Calculated properties

Ta8B3C (P422); r²SCAN; mean atomic volume: 13.4 Å³/atom
BaCa2F6 (P-3m1, no. 164), (10-10)-oriented surface, 10.5 Å film; HSE06@PBE; computed minimum direct band gap: 7.818 eV
ScPO4 (I-4, no. 82), point defect Pb_Sc, 1 in 4; GGA-PBE; mean dopant–neighbour distance over the 4 closest atoms: 2.266 Å; relative change in mean atomic volume: -6.276 %
M'-YTaO4, neutral point defect V_Ta, 24-atom cell; GGA-PBE; computed largest spacing between adjacent energy levels near the Fermi level: 2.991 eV; computed electronic gap between occupied and empty levels: 0.035 eV; vs experiment: undoped YTaO4 (P2/c): band gap = 5.1 eV (powder, absorption edge and luminescence excitation)
Pb4SnS5 (I4/mmm, no. 139), (100)-oriented surface, 8.5 Å film; PET-OMAD-S (machine-learned potential); surface energy γ: 0.33 J m⁻²
RuNiAl2 (P4/mmm, no. 123), neutral point defect Al_Ru, 32-atom cell; GGA-PBE; electronic DOS in a window of about ±0.4 eV centered on the Fermi energy: 0.368 states/eV per atom
Sb2S3 (R-3m, no. 166), two-dimensional structure, 2 layers; r2SCAN+rVV10; ionisation energy: 5.71 eV
ordered W0.5Mo0.5C (P-6m2, no. 187), (11-20)-oriented surface, 8.7 Å film; PET-MAD-S 1.6 (machine-learned potential); surface energy γ: 3.71 J m⁻²
SnSi2Ge3 (Pmn2_1, no. 31), (100)-oriented surface, 8.2 Å film, hydrogen-capped; GGA-PBE; computed band gap: 1.20 eV
K2Pb7 (P-3m1, no. 164); r²SCAN; mean atomic volume: 35.0 Å³/atom
ordered Sc0.75Al0.25N (R-3m, no. 166); HSE; computed minimum direct band gap: 2.663 eV
VCo2NiSi2 (Pmn21), (100) surface, 7.3 Å film; GGA-PBE (remark: doubtful); film thickness measured between the outermost atomic centers: 6.115 Å
hexagonal Ti5Si3, neutral point defect Ti_Si, 32-atom cell; GGA-PBEsol; electronic DOS in a window of about ±0.4 eV centered on the Fermi energy: 0.805 states/eV per atom
SrCaTi2O6 (Fm-3m, no. 225); B3LYP; computed band gap: 3.70 eV
HfO2 (Pca21), (100) surface, 10.4 Å film; PBE0@PBE; ionisation energy: 8.78 eV
VB, slab cut parallel to the (001) plane, about 9 Å thick; GGA-PBEsol; work function: 4.06 eV